Calculated properties

Within r2SCAN, CrB-type TaB is found to have a volume of 11.2 A^3/atom. Experiment gives it a volume of 11.21 Å³/atom (diffraction). Cs2S2 in No. 71 was studied in r2SCAN+rVV10, where its volume equals 41.5 A^3/atom. When Cs2S2 (Immm) is measured, the volume is 43.97 Å³/atom (diffraction). Within r2SCAN, InSn2Te3 in P-3m1 is found to have a volume of 31.5 A^3/atom. Within HSE06, Cd3BeO4 in Pmn21 is found to have a volume of 13.2 A^3/atom. Within r2SCAN, Sc3MgIr4 in R-3m is found to have a volume of 16.1 A^3/atom. ZrTe7Se8O32 in No. 1 was studied in r2SCANh, where its volume equals 15.4 A^3/atom. SnSiO3 in No. 148 was studied in r2SCAN+rVV10, where its volume equals 13.3 A^3/atom. Within r2SCAN, La5Si3 in No. 193 is found to have a volume of 30.2 A^3/atom. Experimentally, La5Si3 (I4/mcm) has a volume of 28.05 Å³/atom (diffraction). Within r2SCAN, NaCuZrSe3 in No. 63 (no spin) is found to have a volume of 22.1 A^3/atom. Within r2SCAN, Lu3Ga5O12 garnet is found to have a volume of 11.3 A^3/atom. Within r2SCAN, CeAgCd in No. 194 is found to have a volume of 23.6 A^3/atom. Ga2AlN3 in No. 44 was studied in r2SCAN+rVV10, where its volume equals 11.0 A^3/atom. Within r2SCAN+rVV10, BiSc4Te3 in No. 187 is found to have a volume of 25.9 A^3/atom. Within HSE06, orthorhombic perovskite TmFeO3 is found to have a volume of 10.9 A^3/atom. In experiments on it, the volume is 11.10 Å³/atom (diffraction). Within r2SCAN, Hf4N3 in R-3m is found to have a volume of 13.2 A^3/atom. Within r2SCAN, Sc3TaN4 in Cmmm is found to have a volume of 11.0 A^3/atom. TbTh3 in No. 221 was studied in r2SCAN, where its volume equals 32.1 A^3/atom. NiSnO3 in No. 148 was studied in HSE06, where its volume equals 11.1 A^3/atom. CuCd2GaTe4 in No. 82 was studied in r2SCAN+rVV10, where its volume equals 30.6 A^3/atom. Within HSE06, Ca7SnN6 in Ibam is found to have a volume of 16.9 A^3/atom. Ni2TiIn in No. 225 was studied in PBEsol, where its volume equals 13.8 A^3/atom. Within r2SCAN+rVV10, Bi2(SO4)3 in C2/c is found to have a volume of 13.9 A^3/atom. CaY3 in P63/mmc was studied in r2SCAN, where its volume equals 35.0 A^3/atom. Within r2SCAN, Ca3HoPd4 in No. 229 is found to have a volume of 21.1 A^3/atom.